Computed values

r2SCAN meta-GGA gives HoH2 in Fm-3m a volume of 11.3 Å³ per atom. In experiments on it, the volume is 11.48 Å³/atom (diffraction).
r2SCAN meta-GGA predicts that CsAuF4 in I4/mcm has a volume of 21.6 Å³ per atom.